DFT results

When unstrained PbTiO3 (tetragonal perovskite, P4mm) is measured, the highest zone-centre phonon is 626.8 cm⁻¹ (ceramic, 300 K, unpolarised Raman). GGA-PBEsol predicts that tetragonal PbTiO3 [P4mm] (-3.6% biaxial strain in the (001) plane, other dimensions held) (remark: without LO-TO splitting) has a highest optical phonon frequency at Γ of 658 cm^-1.
rev-vdW-DF2 gives AlBe [P-6m2] (P = 8 GPa) a theoretical band gap of 0.00 eV.
As measured, Sn2Co3S2 (R-3m) has a net moment of 0.129 μB/atom (roughly, at 2 K, by SQUID magnetometry, on a single crystal). vdW-DF-cx predicts that shandite Sn₂Co₃S₂ ((0001)-layered antiferromagnetic order) (remark: doubtful: the smearing may have much effect on the result) has a total magnetic moment per atom of 0.00 μ_B/atom.
MACE-MPA-0 (machine-learned potential) gives Ga₂InAs₃ [Imm2] (biaxially strained by +1% in the (010) plane) (remark: without LO-TO splitting) a highest optical phonon frequency at Γ of 240 cm^-1.
Stillinger-Weber (force field) predicts that Hg7S6Se [Imm2] (remark: without LO-TO splitting) has a highest optical phonon frequency at Γ of 347 cm^-1.
r²SCAN gives SnGeSi [Pmm2] (+1.5% [001] uniaxial strain, lateral dimensions fixed) an average nearest-neighbor distance of 2.524 Å, a shortest Si–neighbor distance in the first coordination shell of 2.437 Å and a longest Si–neighbour distance in the first coordination sphere of 2.600 Å.
r2SCAN+rVV10 gives Si₅C₇ [Amm2] (P = 1 GPa) a V/N of 12.9 Å³/atom.
GGA-PBE gives In₅P₂As₃ [R3m] a V/N of 28.3 Å³/atom.
RPBE+D3 gives AlGaP₂ [R3m] a V/N of 20.6 Å³/atom.
GGA-PBE gives Zr₂Hf₂C₃N [R-3m] (biaxially strained by +1.6% in the (10-10) plane) a lattice strain Δd/d_0 of the (10-10) planes of -0.775 %.
In experiments on NaPO3 (phase not stated), the formation enthalpy is -1208 kJ/mol (298 K). rev-vdW-DF2 predicts that NaPO3 [R3m] has a formation energy of -2.04 eV atom⁻¹.
GLLB-SC gives InGa2P3 [P3m1] (+1% biaxial strain in the (0001) plane) a theoretical band gap of 1.80 eV.